First-principles data

Q: What does r²SCAN+U give for SrNiO3 in P-3c1?
A: The mean atomic volume is 12.0 Å³/atom.

Task: estimate the r2SCAN result for SnNi6W in Pmm2, #25.
Answer: mean atomic volume 12.0 Å³/atom

Task: estimate the r2SCAN result for Au2BaGeS4 in I222, #23.
Answer: mean atomic volume 25.4 Å³/atom

Task: estimate the HSE06 result for GaBeMgF7 in P213, #198.
Answer: mean atomic volume 14.6 Å³/atom

Q: What does r2SCAN give for TaAgRb2O4 in P4/mmm, #123?
A: The mean atomic volume is 16.5 Å³/atom.

Q: What does r2SCAN give for Zr4BN in C2/m?
A: The mean atomic volume is 16.8 Å³/atom.

Task: estimate the r²SCAN+rVV10 result for Lu2BaTe4 in Pnma, #62.
Answer: mean atomic volume 33.9 Å³/atom
Measurements on it find a volume of 33.78 Å³/atom (293 K, diffraction).

Task: estimate the r²SCAN+U result for K2Cu4O(SO4)4 in P-421c.
Answer: mean atomic volume 15.7 Å³/atom

Task: estimate the r2SCAN result for GaRu2As in P21, #4.
Answer: mean atomic volume 14.4 Å³/atom

Task: estimate the r2SCAN result for AlCo5Th4Y8 in Immm, #71.
Answer: mean atomic volume 25.0 Å³/atom

Task: estimate the r²SCAN+U+rVV10 result for CuLiO2 in P21/m, #11.
Answer: mean atomic volume 9.4 Å³/atom

Task: estimate the r2SCAN result for rock-salt ThN in Fm-3m.
Answer: mean atomic volume 17.3 Å³/atom
In the lab, it shows a volume of 17.01 Å³/atom (diffraction).

Task: estimate the r2SCAN result for Be2ZnSe3 in Cc, #9.
Answer: mean atomic volume 18.9 Å³/atom

Q: What does r2SCAN give for TaAuO3 in C2/m, #12?
A: The mean atomic volume is 14.9 Å³/atom.

Q: What does HSE06 give for AlCoO3 in R-3, #148?
A: The mean atomic volume is 8.5 Å³/atom.

Task: estimate the HSE06 result for silicon disulfide (SiS2) in Ibam, #72.
Answer: mean atomic volume 31.8 Å³/atom
Experimentally, SiS2 (I-42d) has a volume of 21.34 Å³/atom (diffraction).

Task: estimate the r²SCAN+rVV10 result for Zr4PbC3Bi in P3m1, #156.
Answer: mean atomic volume 18.2 Å³/atom

Q: What does r2SCAN give for Ni2Pt3Au2 in I4/mmm?
A: The mean atomic volume is 14.7 Å³/atom.

Task: estimate the r2SCAN result for Sn3Mo4Hf8ScB20 in P-3m1, #164.
Answer: mean atomic volume 11.5 Å³/atom

Task: estimate the r2SCAN result for VSc6O12 in R-3, #148.
Answer: mean atomic volume 11.0 Å³/atom

Task: estimate the r2SCAN result for Li8Sr8Mg2Ga8Al13SiN31 in P1.
Answer: mean atomic volume 11.9 Å³/atom

Task: estimate the r2SCAN result for Pd6Y9H in R3, #146.
Answer: mean atomic volume 23.0 Å³/atom

Task: estimate the r²SCAN+D4 result for lutetium(III) telluride (Lu2Te3) in R-3m, #166.
Answer: mean atomic volume 33.3 Å³/atom

Task: estimate the revTPSS result for Zn4Ir3Ni in Im-3m, #229.
Answer: mean atomic volume 13.0 Å³/atom